Ni3In (P63/mmc): theory against experiment

Band gap
- calculated, HISS: 0.00 eV
- calculated, N12: 0.00 eV
- calculated, vdW-DF: 0.00 eV
- calculated, HSE06: 0.00 eV
- calculated, HLE17: 0.00 eV
- calculated, LDA (VWN): 0.00 eV
- calculated, optB88-vdW: 0.00 eV
- calculated, r2SCAN-L: 0.00 eV
- calculated, AM05+SOC: 0.00 eV
- calculated, r²SCAN: 0.00 eV
- calculated, GGA-PBEsol: 0.00 eV
- calculated, BLYP: 0.00 eV
- calculated, LDA: 0.00 eV
- calculated, GGA-PBE: 0.00 eV
- measured: 0 eV (a metal, no gap)

Lattice constant c
- calculated, GGA-PBEsol: 4.165 Å
- calculated, r²SCAN: 4.185 Å
- measured: 4.24 Å (Ni3Sn type)
- measured: 4.25 Å (DO19)
- measured: 4.234 Å

Lattice constant a
- calculated, r²SCAN: 5.288 Å
- calculated, GGA-PBEsol: 5.266 Å
- measured: 5.32 Å (Ni3Sn type)
- measured: 5.332 Å (γ, D0_19)

Formation energy
- calculated, SevenNet-l3i5 (machine-learned potential): -0.091 eV/atom
- calculated, MACE-MPA-0 (machine-learned potential): -0.068 eV/atom
- calculated, GGA-PBE: -0.064 eV/atom
- calculated, r²SCAN: -0.06 eV/atom
- calculated, AM05: -0.103 eV/atom
- calculated, GGA-PBEsol: -0.089 eV/atom
- calculated, LDA: -0.117 eV/atom
- calculated, r2SCAN+rVV10: -0.07 eV/atom
- measured: -46.93 kJ/mol, or -0.1216 eV/atom (formation enthalpy, 298.15 K, experimental value quoted from Schmid)
- measured: -47.1 kJ/mol, or -0.122 eV per atom (formation enthalpy, at 298 K)

Debye temperature
- calculated, MACE-MPA-0 (machine-learned potential): 350.7 K
- calculated, GGA-PBEsol: 370.2 K
- calculated, r²SCAN: 369.4 K
- measured: 297 K (single crystal, calorimetric, low-temperature specific heat)